Computed values

Q: What does RPBE give for the (0001) hexagonal-diamond Ge surface in #194 (16.7 Å thick hydrogen-passivated film)?
A: The WF is 4.26 eV.

Experimentally, Bi (R-3m) has a work function of 4.17 eV (mean of literature values, contact potential).
Q: What does r2SCAN give for the (11-20) surface of rhombohedral Bi in R-3m (4.6 Å film)?
A: The WF is 4.12 eV.

Measurements on Zr (P63/mmc) find a work function of 4.05 eV (photoelectric measurement).
Q: What does r2SCAN give for the (11-20) alpha-Zr surface (9.7 Å thin film)?
A: The WF is 3.07 eV.

Q: What does PBE give for the (10-10) L11 CuPt surface (6.3 Å thin film)?
A: The WF is 5.17 eV.

Q: What does PBE give for the (110) WGeSi surface in #107 (4.6 Å thin film)?
A: The WF is 4.47 eV.

Q: What does PBE+D3(BJ) give for a 2D slab of NbSSe in #164 (4-layer slab)?
A: The WF is 5.61 eV.

Q: What does LDA give for the (100) MnP-type CoP surface (5.0 Å thin film)?
A: The WF is 5.20 eV.

Task: estimate the PBEsol result for the (100) GeSi3 surface in #5 (13.5 Å thick hydrogen-passivated film).
Answer: WF 4.13 eV

Experiment gives C (graphene, P63/mmc) a work function of 4.6 eV (monolayer).
Q: What does rVV10 give for a sheet of C in R-3m (2 layers) (remark: doubtful)?
A: The WF is 4.33 eV.

Q: What does PBEsol give for the (010) CoFeB surface in #46 (10.0 Å thin film)?
A: The WF is 3.98 eV.

Q: What does r2SCAN give for the (11-20) MoTaCN surface in #187 (7.2 Å thin film)?
A: The WF is 3.67 eV.

Q: What does optB88-vdW give for As at the Se position (AsSe) in a sheet of NbSe2 (12.5% As-doped) (remark: doubtful)?
A: The WF is 5.48 eV.

In experiments on Pd (fcc, Fm-3m), the work function is 5.12 eV.
Task: estimate the rVV10 result for the (001) Pd surface (17.6 Å thin film).
Answer: WF 5.39 eV

Q: What does PBE give for the (010) AlYGe surface in #63 (20.6 Å thin film)?
A: The WF is 2.48 eV.

Q: What does PBE give for the (10-10) InTl surface in #166 (7.0 Å thin film)?
A: The WF is 3.79 eV.

Task: estimate the r2SCAN result for the (100) surface of ZrTiCoSi2 in I-4m2 (5.7 Å film) (remark: doubtful).
Answer: WF 4.06 eV

Task: estimate the PBEsol result for the (110) PtCo2Fe surface in #47 (6.3 Å thin film).
Answer: WF 5.21 eV

Task: estimate the PBE result for a 2D slab of Ta2PdS3Se3 (remark: doubtful).
Answer: WF 5.32 eV

Task: estimate the PW91 result for the (100) Zr6CN5 surface in #12 (4.8 Å thin film).
Answer: WF 2.37 eV

Q: What does PBEsol give for Pb at the Sb position (PbSb) in a sheet of InSbTe3 (25% Pb-doped) (remark: doubtful)?
A: The WF is 4.91 eV.

Task: estimate the r2SCAN result for the (100) surface of AgPt3Au2 in C2 (7.0 Å film).
Answer: WF 5.54 eV

Task: estimate the PBE result for a (100) slab of Mo3W2 (~13 Å slab cut parallel to {211} of the cubic parent structure, with Co occupying the outermost Mo sites).
Answer: WF 4.83 eV

Q: What does PBE give for the (010) PdPtTe4 surface in #14 (9.9 Å thin film)?
A: The WF is 4.54 eV.

Q: What does PBEsol give for the (010) Ti3ZrN4 surface in #12 (7.6 Å thin film)?
A: The WF is 2.94 eV.